Simulation summary

| formula | symmetry | method | volume [Å3/atom] | experiment |
|---|---|---|---|---|
| TaVO₅ | P2/m | PBEsol | 15.7 | TaVO5 (Pnma): volume 16.19 Å³/atom (diffraction) |
| ordered W₀.₈₇₅Mo₀.₁₂₅ | P4̄m2 | r2SCAN | 16.2 | - |